First-principles data

PrNi5 in P6/mmm / r²SCAN+D4 / atomic volume 13.7 Å³ per atom [measured: volume = 14.17 Å³/atom (diffraction)]
YCd$_4$O(BO$_3$)$_3$ in Cm, using the r²SCAN-relaxed structure / r²SCAN with its own U and V / theoretical bandgap energy 2.66 eV
Li$_2$In$_2$SiS$_6$ in Cc, using the r²SCAN-relaxed structure / HSE06 with spin-orbit coupling / theoretical direct band gap 3.26 eV [measured: band gap = 3.61 eV (powder)]
bixbyite Lu$_2$O$_3$ / RPBE / E$_{form}$ -3.35 eV per atom [measured: formation enthalpy = -1880 kJ/mol]
NaH$_3$Se$_2$O$_6$ in P2$_1$/c / BEEF-vdW / E$_{form}$ -0.99 eV per atom [measured: formation enthalpy = -1316.6 kJ/mol (single crystal, 298.15 K, solution/reaction calorimetry)]
Ba$_4$Ag$_3$Ge$_{20}$ in Pm-3n / revTPSS / E$_{form}$ -0.31 eV per atom
B4C in Cm / r²SCAN+D3 (remark: in the model cell's axes, which needn't be the real crystal's) / C$_{11}$ 526 GPa / C$_{12}$ 98.4 GPa / C$_{13}$ 92.5 GPa / C$_{33}$ 583 GPa / C$_{44}$ 217 GPa / C$_{66}$ 199 GPa
C15 ZrV$_2$ in Fd-3m / optB86b-vdW / E$_{form}$ 0.04 eV per atom
NaCl-type LaSe / SCAN / E$_{form}$ -2.20 eV per atom [measured: formation enthalpy = -398.5 kJ/mol (298 K)]
Tl$_2$CdSnSe$_4$ in I-42m / PBE / atomic volume 29.8 Å³ per atom
Ni$_2$Mo$_3$O$_8$ in P6$_3$mc / vdW-DF3-opt2 / m$_{spin}$(Ni) 1.39 μB [measured: ordered moment = 1.1 μB (hexagonal, polar honeycomb M2Mo3O8 type, single crystal, for Ni, 2 K, single-crystal neutron diffraction)]
pyrochlore La2Hf2O7 in Fd-3m / optB88-vdW (remark: without LO-TO splitting) / highest-frequency Γ mode without LO–TO splitting 747 cm-1 [measured: highest zone-centre phonon = 755 cm⁻¹ (pyrochlore, powder, highest Raman-active mode, F2g, Raman spectroscopy)]
zero-dimensional perovskite Cs4PbBr6 in R-3c / r²SCAN-L / E$_{form}$ -1.75 eV per atom
Na$_7$Co$_2$O$_6$ in C2/c / revPBE+D3 / a 14.562 Å / b 5.713 Å / unit cell dimension c 10.511 Å / beta 106.30 °
Ruddlesden-Popper Ba$_2$ZrS$_4$, lattice parameters and atomic positions from r2SCAN+rVV10 / QSGW with the vertex / theoretical direct band gap 2.03 eV
ulexite (NaCaB$_5$O$_6$(OH)$_6$·5H$_2$O) / rVV10 / a 6.628 Å / b 8.711 Å / unit cell dimension c 12.801 Å / unit-cell parameter α 105.26 ° / beta 90.68 ° / angle between the a and b axes 108.14 °